DFT results

* CuCrO2 (#194): r²SCAN highest magnetic moment on any atom 2.41 μ_B, spontaneous magnetization 0.00 T, magnetic energy difference ΔE = E_other − EFM (lowest-energy other order) -17 meV per magnetic atom; vs expt.: CuCrO2 (R-3m): ordered moment 2.8 μB (single crystal, for Cr, 5 K, neutron diffraction)
* Cd2SbAs2Cl (C2/c): r2SCAN+rVV10 bulk elastic modulus 33 GPa
* La2GdO3 (#71): r²SCAN bulk elastic modulus 139 GPa
* α-CuGaO2: r2SCAN+U ΔEf -1.6 eV per atom
* SrCa(CO3)2 (Pmc21): diffusion Monte Carlo on cohesion (with LDA's fixed nodes, against r2SCAN) diffusion Monte Carlo correction to the cohesive energy -0.07 eV per atom
* HgZnS2 (R3m), (10-14) surface: r²SCAN surface energy per unit area 0.4 J m-2
* Mg16Al13 (#217): r²SCAN bulk elastic modulus 55 GPa
* B2 TiOs: r²SCAN bulk elastic modulus 264 GPa